| formula | symmetry | lab value | functional | result |
|---|---|---|---|---|
| Ni10Co7Fe6Si7O40 | P1 | - | HSE | computed smallest direct gap 1.80 eV |
| MnAlO2 | R-3m | - | r²SCAN | computed smallest direct gap 0.59 eV |
| ZrSn2O6 | P21/c | - | r2SCAN+rVV10 | computed smallest direct gap 2.63 eV |
| LiGaGeSiN4 | I-4 | - | r2SCANh | computed smallest direct gap 4.59 eV; crystal density 4.71 g/cm³; ΔE vs. competing phases 21 meV atom⁻¹ |
| V2O5 | P21/c | V2O5 (Pmmn): smallest direct gap 2.3 eV (powder, diffuse reflectance) | HSE | computed smallest direct gap 3.18 eV |
| MnVSiO4 | Pnma | - | r2SCAN+U | computed smallest direct gap 1.81 eV |
| BaY2SnSe6 | Pmn21 | - | r²SCAN | computed smallest direct gap 0.61 eV |
| LiFeCr4S8 | P-1 | - | HSE | computed smallest direct gap 1.02 eV |
| SrIn2SnN4 | P3121 | - | r²SCAN | computed smallest direct gap 0.62 eV |
| MnFe2IrO6 | Ibca | - | r2SCAN+U | computed smallest direct gap 0.24 eV |
| Be(NO3)F | P212121 | - | HSE | computed smallest direct gap 5.76 eV |
| LiMg2BiTe | R3m | - | HSE | computed smallest direct gap 1.55 eV |
| InTi3N5 | Cmcm | - | r²SCAN | computed smallest direct gap 0.67 eV |
| In2Sn2O5 | C2/m | - | r2SCAN+rVV10 | computed smallest direct gap 0.83 eV |
| Cs4HgCdAsP | R3m | - | HSE | computed smallest direct gap 1.81 eV; computed band-gap energy (incl. SOC) 1.55 eV |
| MgZnBeO3 | P61 | - | r²SCAN | computed smallest direct gap 3.69 eV |